Cs₂PbClBr₅ (I4mm, No. 107) was studied in PBEsol, where its calculated Eg equals 0.27 eV. VSn₂S₂Se₄ (P3m1, No. 156) (on the lattice of TaSn2S2Se4) was studied in PBEsol, where its calculated Eg equals 0.00 eV. Within PBE0@PBE, KLaO₂ (R3̄m, No. 166) is found to have a calculated Eg of 6.19 eV. MgZnS₂ (P3m1, No. 156) (+3% uniaxial strain along [1-100], other dimensions held) was studied in MS1, where its calculated Eg equals 2.83 eV. Within LDA, V₂Co₃Ni (Cmmm, No. 65) is found to have a calculated Eg of 0.00 eV. YInSe₂ (Amm2, No. 38) was studied in r2SCAN+SOC, where its calculated Eg equals 0.25 eV. Na₂CdThTe₄ (P2/m, No. 10) was studied in DSH, where its calculated Eg equals 1.77 eV. Mg₃Se₂Te (Imm2, No. 44) was studied in r2SCAN0, where its calculated Eg equals 3.93 eV. Within r2SCAN50, Cd₈S₆SeTe (R3m, No. 160) (+2% uniaxial strain along [0001], other dimensions held) is found to have a calculated Eg of 2.70 eV. Ca2SeF2 (I4/mmm) was studied in HSE06, where its calculated Eg equals 3.71 eV. MgSc2SnO6 (R3) (at 12 GPa) was studied in DD-r2SCANH, where its calculated Eg equals 7.24 eV. Within vdW-DF3-opt2, Sr₄SeSBr₄ (C2/m, No. 12) is found to have a calculated Eg of 3.38 eV. Within HSE06, PbGe₃O₈ (Cmmm, No. 65) is found to have a calculated Eg of 2.15 eV. Within PBEsol, AgAuO₂ (Cmcm, No. 63) (remark: doubtful: it relaxed to a cell whose proportions differ from the given one's by over 8%) is found to have a calculated Eg of 0.00 eV. B₃NP₂ (Imm2, No. 44) (-3% uniaxial strain along [010]) was studied in HSE06, where its calculated Eg equals 1.70 eV. TaNbSiC3 (P3m1) was studied in PBEsol, where its calculated Eg equals 0.00 eV. Within DD-r2SCANH, BaCaBiSbO₆ (R3, No. 146) is found to have a calculated Eg of 4.10 eV. In experiments on unstrained CdP2 (P43212), the band gap is 2.02 eV (single crystal, 293 K). CdP2 (Pna21) (-0.5% uniaxial strain along [010]) was studied in HSE06, where its calculated Eg equals 2.10 eV. V₅Mo₃ (P4/mmm, No. 123) (on the lattice of Ta5Mo3) was studied in HSE06, where its calculated Eg equals 0.00 eV. Cs₂Ag₂TiTe₄ (C222, No. 21) was studied in r2SCAN, where its calculated Eg equals 1.26 eV. BeMg₄S₄Te (R3m, No. 160) was studied in PBEsol, where its calculated Eg equals 0.98 eV. Within optB88-vdW, CsKCa₂Sb₂ (P4mm, No. 99) is found to have a calculated Eg of 1.51 eV. N₂Te₃O₂ (C2/c, No. 15) was studied in HSE12, where its calculated Eg equals 0.00 eV. Lu₃ScS₈ (P1, No. 1) (on the lattice of YLu3S8) was studied in DSH, where its calculated Eg equals 3.17 eV.